| Compound | Symmetry | Method | Volume [Å³/atom] | measured |
|---|---|---|---|---|
| Ru7B3 | P6_3mc | r2SCAN meta-GGA | 11.3 | volume = 11.37 Å³/atom (diffraction) |